Calculated properties

| Formula | Symmetry | System | Method | Result | lab value |
|---|---|---|---|---|---|
| cubic RuIn₂ | Fm3̄m | - | DFT-PBE | volumetric mass density 8.42 g/cm3; formation energy ΔE_cp relative to the most competing phases 253 meV atom⁻¹; cohesive energy E_c 3.67 eV/atom; electronic density of states at the Fermi level N(E_F) 0.56 per eV per atom | - |
| tetragonal Mg₂Ga | I4/mcm | - | DFT-r2SCAN | volumetric mass density 3.23 g/cm3; cohesive energy E_c 2.21 eV/atom; electronic density of states at the Fermi level N(E_F) 0.33 per eV per atom | Mg2Ga (P-62c): density 3.25 g/cm³ (single crystal, X-ray density) |
| ThSF2 | Pmmn | - | DFT-r2SCAN | mean specific surface energy of the Wulff polyhedron 0.67 J m-2; percentage area of the main crystallographic form in the equilibrium habit 48 %; ECS flatness 1.2; elongation of the equilibrium crystal shape 1.16; sphericity of the Wulff shape 0.88; E_f of a 5 nm nanoparticle -3.574 eV/atom | - |
| GaI | Cmcm | - | HSE06+D3 | computed smallest valence-to-conduction band separation at the same k-point 1.74 eV; volumetric mass density 5.55 g/cm3; formation energy ΔE_cp relative to the most competing phases 45 meV atom⁻¹ | - |
| orthorhombic Ho₂Ni₂Al | Immm | - | DFT-r2SCAN | atomic volume 18.2 A^3/atom | - |
| tetragonal iodine pentafluoride (IF₅) | I4mm | - | vdW-DF-cx | atomic volume 18.8 A^3/atom | IF5 (C2/c): volume 15.91 Å³/atom (diffraction) |
| tetragonal CeMn₂Ge₂ | I4/mmm | - | DFT-r2SCAN | E_f -0.60 eV/atom | - |
| cubic LiRhBi | F4̄3m | - | r2SCAN+rVV10 | E_f -0.22 eV/atom | - |
| tetragonal KBBr₄ | P4/nbm | - | r2SCAN+U ΔSCF, scaled to measurement | energy of the first 4f → 5d absorption band of Eu²⁺ 3.23 eV | - |
| monoclinic Hf₂Te | C2/m | (001)-oriented surface | r2SCAN+rVV10 | surface formation energy 0.44 J m-2 | - |
| orthorhombic Yb₈Si₁₁ | Imm2 | (001)-oriented surface | r2SCAN+rVV10 | surface formation energy 0.94 J m-2 | - |
| tetragonal CsIr₂P₂ | I4/mmm | (001)-oriented surface, another cut | r2SCAN+rVV10 | surface formation energy 0.76 J m-2 | - |